{"compound": "LiNbO3-type FeScO3", "method": "r2SCAN+U", "crystallographic density D_x [g/cm^3]": 4.54, "signed distance to the hull of all other phases (positive above) [meV per atom]": 31}
{"compound": "Cu2SiTe2Se", "space_group": "Cmc2_1", "method": "Boltzmann equation in r2SCAN", "coherence fraction κ_C/(κ_P + κ_C) at 300 K from r2SCAN BTE calculations [%]": 1.92, "anisotropy factor κ_lat(max)/κ_lat(min) at T = 300 K from the BTE with the r2SCAN meta-GGA": 1.06, "smallest principal value of the lattice thermal conductivity tensor at 300 K from the Boltzmann transport equation with r²SCAN [W/(m K)]": 4.84, "mean fractional phonon linewidth at T = 300 K from r²SCAN Boltzmann transport calculations [%]": 1.50, "average lattice thermal conductivity at 300 K (r2SCAN) [W/(m K)]": 4.96}
{"compound": "ordoñezite (zinc antimonate)", "method": "an independent-particle absorption spectrum (r2SCAN, shifted to HSE06's gap)", "calculated absorption onset offset E_onset − E_g [eV]": 0.79, "Δn(589 nm)": 0.075, "optical constant n at 589 nm": 2.01}
{"compound": "silver metatitanate", "space_group": "C2/c", "method": "TASK", "calculated E_g^dir − E_g (TASK) [eV]": 0.05}
{"compound": "Ca2Cu6P5", "space_group": "I4/mmm", "method": "r2SCAN", "current spin polarisation (positive for majority spin) [%]": 0.00, "minimum plasma frequency over all directions [eV]": 2.17, "free-carrier plasma frequency along the direction where it is highest [eV]": 3.40, "resistivity–mean free path product [10⁻¹⁶ Ω m²]": 31.9, "product of bulk resistivity and mean free path along the most favourable axis [10⁻¹⁶ Ω m²]": 26.3, "highest ρλ among the transport axes [10⁻¹⁶ Ω m²]": 55.5}
{"compound": "calcium arsenide CaAs2", "space_group": "I4_122", "method": "r2SCAN", "crystallographic density D_x [g/cm^3]": 3.36, "signed distance to the hull of all other phases (positive above) [meV per atom]": 204, "cohesive energy per atom [eV atom⁻¹]": 3.28}
{"compound": "lithium vanadyl silicate", "space_group": "P4/nmm", "method": "r2SCAN+U, with HSE06's ε∞", "static dielectric constant ε_0": 11.8}
{"compound": "sodium silver oxide NaAg3O2", "space_group": "Ibam", "method": "r2SCAN", "volume per atom [Å³/atom]": 15.8, "measured": "volume 16.00 Å³/atom (diffraction)"}
{"compound": "strontium tantalum oxide Sr5Ta2O10", "space_group": "P2_1", "method": "r2SCANh, of the electrons alone, at long wavelengths", "double refraction": 0.048, "optical index n": 1.857}
{"compound": "Sc5GeTe4", "space_group": "I4/m", "method": "r2SCAN", "formation energy per atom [eV atom⁻¹]": -1.27}
{"compound": "Lu3Os3Ga8Sb", "space_group": "Pm-3m", "method": "r2SCAN", "elastic shear modulus [GPa]": 69, "Young's modulus E [GPa]": 178}
{"compound": "chalcopyrite BeSiAs2", "method": "HSE06", "n-type Fermi surface complexity factor N_v*K* from HSE06": 4.3, "smallest principal electron effective mass (HSE06) [m0]": 0.31, "m_e* (HSE06, heaviest direction) [m0]": 0.39, "minimum vertical separation between the two lowest conduction bands near the CBM (HSE06) [eV]": 0.00, "assured electron Fermi-surface complexity factor N_v*K* at the HSE06 level": 1.5, "assured electron density-of-states effective mass (HSE06) [m0]": 0.45}
{"compound": "Au2GeO3", "space_group": "P212121", "method": "HSE06", "magnetization M [Bohr magnetons per atom]": 0.00}
{"compound": "nickel hafnium antimonide Ni2HfSb", "space_group": "P6_3/mmc", "method": "r2SCAN", "elastic shear modulus [GPa]": 69, "Young's modulus E [GPa]": 182}
{"compound": "Cs6Hg4Cd intermetallic", "space_group": "P6_3mc", "method": "r2SCAN+rVV10, from the optical spectrum", "conduction-electron plasma energy [eV]": 1.16}
{"compound": "indium gallium telluride InGaTe3", "space_group": "Cc", "system": "temperature: 300, mass of: In, mass: 69.7", "method": "Boltzmann equation in r2SCAN, with In's mass set to 69.7", "orientation-averaged phonon thermal conductivity at 300 K from the Boltzmann transport equation using r²SCAN and a modified mass for one element [W/(m K)]": 2.00, "maximum directional κ_L at 300 K from the r2SCAN phonon Boltzmann transport equation with one element's mass modified [W/(m K)]": 2.38, "κ_lat along the lowest-conductivity axis (T = 300 K, BTE, r²SCAN, mass of one atomic species changed) [W/(m K)]": 1.60, "ratio of κ_ph along the most conductive direction to that along the least conductive at 300 K with one element assigned a different mass (Boltzmann transport, r²SCAN meta-GGA)": 1.49, "κ_lat (avg., isotopically pure, 300 K, r2SCAN-BTE, mass of one element modified) [W/(m K)]": 2.02, "mean phonon Γ/ω at 300 K (r2SCAN BTE, atomic mass of one species altered) [%]": 1.53}
{"compound": "BT2", "space_group": "C2", "method": "HSE06", "volume per atom [Å³/atom]": 12.7, "measured": "volume 12.70 Å³/atom (293 K, diffraction)"}
{"compound": "CuHgSeI", "space_group": "Pna2_1", "method": "DD-r2SCANH with spin-orbit coupling", "minimum direct energy gap less the fundamental gap with the dielectric-dependent hybrid DD-r²SCANH [eV]": 0.00}
{"compound": "MgCu2", "space_group": "Fd-3m", "method": "r2SCAN+rVV10", "volume per atom [Å³/atom]": 13.9, "measured": "volume 14.42 Å³/atom (diffraction)"}
{"compound": "Mn2Fe3Al4", "space_group": "P-3m1", "method": "PBEsol", "crystallographic density D_x [g/cm^3]": 6.00, "signed distance to the hull of all other phases (positive above) [meV per atom]": 108, "total density of states (TDOS) at E_F [per eV per atom]": 0.73}
{"compound": "Ag5Au5Zn2", "space_group": "C2/m", "system": "(311) surface", "method": "r2SCAN", "WF [eV]": 4.76}
{"compound": "tin dibromide", "space_group": "Pnma", "method": "optB86b-vdW", "volume per atom [Å³/atom]": 30.8}
{"compound": "Nd2Ru3Pd intermetallic", "space_group": "R-3m", "method": "r2SCAN", "elastic shear modulus [GPa]": 43, "Young's modulus E [GPa]": 119}
{"compound": "ordered Mg0.75Hg0.25Te", "space_group": "I-42m", "method": "HSE06", "calculated band-gap energy [eV]": 2.30}